## Ga5P3As2 [C2], -3% biaxial strain in the (010) plane, other dimensions held
GFN1-xTB (tight binding) results
strain energy: 19.80 meV/atom
half-trace of the in-plane stress tensor (compression negative): -4.970 GPa

## C28H10F8Se4 [P21/c, no. 14]
r2SCAN+D3(BJ)+SOC results
ΔHf: -0.24 eV atom⁻¹

## Zn2HgMg2Se5 [R3m, no. 160]
SevenNet-l3i5 (machine-learned potential) results
lowest optical phonon frequency at Γ (imaginary shown as negative): 24.40 cm^-1

## ScGa2Al2 [I4/mmm], on the lattice of YbGa2Al2
PBEsol results
mean density of states in a window of roughly ±0.2 eV centred on EF: 0.558 states/eV per atom
elastic modulus C11: 51.10 GPa
elastic modulus C12: 74.67 GPa
elastic modulus C13: 45.00 GPa
elastic modulus C33: 128.1 GPa
elastic modulus C44: -6.08 GPa

## C10H10Br4 [P21/c, no. 14], at 4 GPa
r2SCAN+D3(BJ) results
lattice parameter along the a axis: 6.358 Å
lattice constant b: 9.560 Å
lattice constant c: 8.500 Å
crystal density: 2.968 g/cm3
average nearest-neighbor distance ⟨dNN⟩: 1.282 Å
min. Br–1NN distance: 1.975 Å
measured: C10H10Br4 (P21/c): a = 6.97, b = 9.88, c = 9.235 Å (single crystal, 298 K, single-crystal X-ray diffraction, on the paper's own axes)

## C5FeO5 [C2/c, no. 15], at 2 GPa
HSE06+D3 results
V/N: 13.8 Å3/atom
measured: C5FeO5 (C2/c) at ambient pressure: volume = 16.01 Å³/atom (diffraction)

## GaNa4Cl5 [C2/m, no. 12]
OFR2 results
remark: doubtful: it includes the strain energy of another functional's geometry
ΔHf: -1.66 eV atom⁻¹

## TiRu2VN4 [P3m1, no. 156]
PBEsol+DMFT results
maximum PM-phase persistent d-shell moment: 0.229 μ_B
largest instantaneous d-shell moment m_inst: 1.673 μ_B
mass enhancement m*/m: 1.231

## C4SO7 [R3, no. 146]
r2SCAN results
remark: doubtful: it includes the strain energy of another functional's geometry
ΔHf: -0.41 eV atom⁻¹

## L10 AlTi, +3% shear strain between [110] and [001]
HSE06 results
mean density of states in a window of roughly ±0.2 eV centred on EF: 0.554 states/eV per atom
average vF: 5.428 10⁵ m/s
strain energy: 5.797 meV/atom
stress in shear: 3.854 GPa

## Hf2RuGe2 [P4/mbm]
PBEsol results
mean density of states in a window of roughly ±0.2 eV centred on EF: 0.311 states/eV per atom
VRH shear modulus G: 82.97 GPa
Hill-averaged Young's modulus: 215.3 GPa
elastic modulus C11: 259.5 GPa
elastic modulus C12: 184.3 GPa
elastic modulus C13: 117.2 GPa

## IrLi2NaH6 [P-3m1, no. 164]
SG4 results
calculated Eg^dir: 3.442 eV

## RuCrTi2N4 [P-6m2, no. 187]
LAK results
remark: doubtful: it includes the strain energy of another functional's geometry
ΔHf: -0.59 eV atom⁻¹

## GaAl2As3 [P3m1], +3.6% biaxial strain in the (0001) plane
HSE06 results
calculated energy band gap: 1.34 eV

## ordered Zr0.8Ti0.2N [R-3m, no. 166]
HSE06 results
remark: doubtful: it includes the strain energy of another functional's geometry
ΔHf: -1.86 eV atom⁻¹

## AgLiSi2 [P-6m2, no. 187]
optPBE-vdW results
mean density of states in a window of roughly ±0.2 eV centred on EF: 0.217 states/eV per atom
average vF: 2.670 10⁵ m/s
elastic modulus C11: 11.18 GPa
elastic modulus C12: 8.33 GPa
elastic modulus C13: 0.62 GPa
elastic modulus C33: 179.6 GPa

## tetragonal CsO2, +2.4% biaxial strain in the (001) plane
optB88-vdW results
average vF: 0.925 10⁵ m/s
strain energy: 4.460 meV/atom
half-trace of the in-plane stress tensor (compression negative): 1.416 GPa

## Rh8HfMg3 [P3m1, no. 156]
r2SCAN results
lattice parameter along the a axis: 5.113 Å
lattice constant c: 8.376 Å
crystal density: 9.409 g/cm3
average nearest-neighbor distance ⟨dNN⟩: 2.657 Å

## C4Si [R3m], +2.4% uniaxial strain along [0001], other dimensions held
HSE06 results
calculated energy band gap: 2.13 eV

## Ti3SnPb2O9 [P4/mmm, no. 123]
LDA results
calculated Eg^dir: 1.326 eV

## Sn2KCsAs2 [P3m1, no. 156]
r2SCAN results
elastic modulus C13: 16.12 GPa
elastic modulus C33: 43.78 GPa
elastic modulus C44: 17.43 GPa
ν_VRH: 0.242
speed of sound (longitudinal, polycrystalline): 3.329 km s⁻¹
polycrystalline transverse sound velocity: 1.942 km s⁻¹

## CSe2 [Pnma, no. 62]
rVV10 results
lowest optical phonon frequency at Γ (imaginary shown as negative): 16.82 cm^-1

## PrRbSe2 [R-3m, no. 166], +1.6% biaxial strain in the (10-10) plane
PBEsol results
remark: doubtful: the cells may be in different spin or electronic states, so their differences needn't come from the stated change
mean density of states in a window of roughly ±0.2 eV centred on EF: 1.605 states/eV per atom
average vF: 0.470 10⁵ m/s
strain energy: -11.16 meV/atom

## ZrHf3Si2Te2 [P3m1, no. 156]
r2SCAN results
calculated energy band gap: 0.00 eV